Relaxed structures from a DFT study of AlP (F-43m) with Si on 6.25% of the Al sites (1.5×10²¹ cm⁻³); periodic array of neutral dopants, at the undoped r2SCAN lattice

They can include metastable forms, forms that only their symmetry keeps from distorting, and reference structures, such as a clean host or a free molecule. Many lattices were held, and may come from another functional.

A doped cell (Al15SiP16), relaxed in r2SCAN on the undoped crystal's lattice:
{"group": "I-43m", "cell": {"a": 10.957}, "sites": [["Al", "6b", 0, 0, 0.5], ["Al", "24g", 0.0023, 0.2495, 0.7505], ["P", "8c", 0.121, 0.121, 0.121], ["P", "24g", 0.1243, 0.374, 0.374], ["Si", "2a", 0, 0, 0]]}
